Q: What does HSE06@PBE give for a sheet of BAs (P-6m2) (2 layers) (remark: doubtful: the k-mesh, or the interpolation on it, may be too coarse)?
A: The computed direct band gap is 0.961 eV.
In experiments on bulk BAs (zinc blende, F-43m), the smallest direct gap is 4.12 eV (300 K, spectroscopic ellipsometry).

Task: estimate the DFT-PBE result for Ag3PS4 (Pmn21).
Answer: computed direct band gap 1.171 eV
Measurements on it find a band gap of 2.43 eV (powder, diffuse reflectance).

Task: estimate the DFT-HSE06 result for the (100) AlInO<sub>3</sub> surface (C2/m, no. 12) (12.8 Å thin film).
Answer: computed direct band gap 3.992 eV

Q: What does SCAN give for 4H-silicon carbide?
A: The computed direct band gap is 3.782 eV.
In the lab, SiC (cubic, F-43m) shows a smallest direct gap of 6.0 eV (300 K).

Task: estimate the DFT-HSE06 result for a 2D sheet of PtSnZr<sub>2</sub>S<sub>8</sub> (C2/m, no. 12) (2-layer stack).
Answer: computed direct band gap 1.923 eV

Q: What does DFT-r2SCAN give for the (100) surface of rutile TiO2 (P42/mnm) (11.5 Å film)?
A: The computed direct band gap is 2.485 eV.
Experimentally, bulk TiO2 (rutile, P42/mnm) has a smallest direct gap of 3.2 eV.

Q: What does TPSS give for the (110) surface of InN (F-43m) (16.1 Å film)?
A: The computed direct band gap is 0.262 eV.
Experimentally, bulk InN (zincblende, F-43m) has a band gap of 0.61 eV (direct).

Task: estimate the HSE06@PBE result for the (110) chalcopyrite silver indium telluride surface (6.7 Å thin film).
Answer: computed direct band gap 1.585 eV
Experiment gives bulk AgInTe2 (I-42d) a smallest direct gap of 1.12 eV (300 K, absorption).

Task: estimate the HSE06@PBE result for a 2D sheet of 4H-tin disulfide (3-layer stack).
Answer: computed direct band gap 2.372 eV
As measured, bulk SnS2 (CdI2 type (C6), P-3m1) has a smallest direct gap of 2.88 eV (direct transition, optical absorption).

Task: estimate the DFT (LDA) result for a 2D sheet of germanium telluride (Ibam, no. 72) (thickness 1 layer) (remark: doubtful: the gap is so narrow that the bands may be crossed or inverted).
Answer: computed direct band gap 0.615 eV

Task: estimate the DFT-PBEsol result for orthorhombic zinc germanium nitride (Pna2<sub>1</sub>, no. 33).
Answer: computed direct band gap 1.636 eV
Experimentally, ZnGeN2 (Pna21) has a band gap of 3.2 eV (powder, diffuse reflectance at room temperature).

Q: What does DFT-r2SCAN give for the (010) surface of HfSnO4 (Pnc2) (9.8 Å film)?
A: The computed direct band gap is 2.943 eV.

Q: What does HSE06@PBE give for the (001) zirconium germanate surface (I4<sub>1</sub>/a, no. 88) (8.0 Å thin film)?
A: The computed direct band gap is 5.596 eV.

Q: What does DFT (LDA) give for the (10-10) surface of hexagonal InGaO3 (P63/mmc) (8.6 Å film)?
A: The computed direct band gap is 1.422 eV.
When bulk InGaO3 (β-Ga2O3 type, C2/m) is measured, the band gap is 3.3 eV (approximate).

Q: What does DFT-PBE give for the (11-20) CoPtOSe surface (R3m, no. 160) (6.3 Å thin film) (remark: doubtful: the gap is so narrow that the bands may be crossed or inverted)?
A: The computed direct band gap is 0.144 eV.

Task: estimate the GLLB-SC result for alpha-quartz SiO2 (P3121).
Answer: computed direct band gap 9.750 eV
As measured, SiO2 (P42/mnm) has an optical gap of 8.75 eV (single crystal, 290 K, optical absorption threshold).

Q: What does HSE06@PBE give for the (110) zinc-blende boron phosphide surface (6.4 Å thin film)?
A: The computed direct band gap is 2.410 eV.
Experiment gives BP (F-43m) a smallest direct gap of 4.25 eV (film, photo- and electroreflectance).

Task: estimate the DFT-r2SCAN result for MoSeTe (P-3m1, no. 164).
Answer: computed direct band gap 1.296 eV

Q: What does vdW-DF-C09 give for beta-silicon nitride?
A: The computed direct band gap is 4.374 eV.
In the lab, Si3N4 (cubic spinel, Fd-3m) shows a band gap of 4.8 eV (powder, soft X-ray absorption and emission spectroscopy).

Task: estimate the DFT-HSE06 result for the (001) rock-salt gallium nitride surface (8.5 Å thin film).
Answer: computed direct band gap 2.740 eV
Measurements on bulk GaN (P63mc) find a band gap of 3.39 eV (bulk).

Q: What does DFT-PBE give for Sc3InN4 (R-3m)?
A: The computed direct band gap is 1.654 eV.

Q: What does HSE06@PBE give for the (010) hafnium silicate surface (Cmmm, no. 65) (6.5 Å thin film)?
A: The computed direct band gap is 4.078 eV.

Task: estimate the DFT-PBEsol result for the (100) Zn<sub>3</sub>MgS<sub>4</sub> surface (Pmn2<sub>1</sub>, no. 31) (9.6 Å thin film).
Answer: computed direct band gap 2.734 eV
Experiment gives Zn0.75Mg0.25S (alloy, P63mc) a band gap of 3.95 eV (film, 300 K, optical transmission).

Q: What does PBE0@PBE give for AlIn<sub>4</sub>P<sub>2</sub>As<sub>3</sub> (C2, no. 5)?
A: The computed direct band gap is 1.797 eV.